DFT results

DFT-r2SCAN gives Cd₃Zn₅S₆Te₂ (space group P3m1, No. 156) ((0001) biaxial strain, ε = +0.8%) a volume of 24 Å³/atom. DFT-r2SCAN predicts that Ag₂SbInTe₄ (space group C2, No. 5) (cell parameters taken from Ag₂SbGaTe₄) has a hole mass (harmonic mean over directions) of 0.620 m_e. HISS predicts that Mg₆CuGa₂ (space group P6̄2m, No. 189) (remark: without LO-TO splitting) has a highest zone-center phonon frequency of 260 cm-1. rVV10 gives wurtzite zinc(II) sulfide (space group P6₃mc, No. 186) a volume of 20 Å³/atom. Measurements on it find a volume of 19.81 Å³/atom (diffraction). DFT (LDA) gives Mg₂PdAl (space group P4/mmm, No. 123) (remark: doubtful: it includes the strain energy of another functional's geometry) a formation energy of -0.4 eV/atom. DFT-r2SCAN predicts that Nb2VSiGe5 (space group C2) has a density of 7.548 g/cm³, a mean distance to the nearest neighbour of 2.590 Å, a lattice constant a of 4.868 Å, a lattice constant b of 8.511 Å, a lattice constant c of 6.669 Å and a β of the conventional cell of 90.11 °. DFT-r2SCAN predicts that Sc₃GaO (space group Pm3̄m, No. 221) has a volume of 16 Å³/atom. rev-vdW-DF2 predicts that Ag₂BiF₈ (space group C2/m, No. 12) has a mean distance from the Bi site to its 6 nearest neighbours of 2.244 Å. DFT-PBEsol gives MgFe₂Pd₉ (space group P4/mmm, No. 123) a net magnetic moment of 0.7 μB/atom. SevenNet-l3i5 (machine-learned potential) gives PbNiC₂O₆ (space group R3̄m, No. 166) a shear modulus (Hill average) of 17.17 GPa, a Young's modulus (Hill average) of 48.20 GPa, an elastic constant C11 of 174.0 GPa, an elastic constant C12 of 83.17 GPa, an elastic constant C13 of 47.56 GPa and an elastic constant C33 of 94.56 GPa. rMS-RPBEl predicts that V₇Rh (space group I4/mmm, No. 139) has a density of states within about 0.2 eV of the Fermi level of 0.904 states/eV per atom. DFT-PBEsol gives Ru₃Ir (space group P3m1, No. 156) a lattice constant a of 2.700 Å, a lattice constant c of 25.66 Å, a density of 15.23 g/cm³ and a mean distance to the nearest neighbour of 2.631 Å.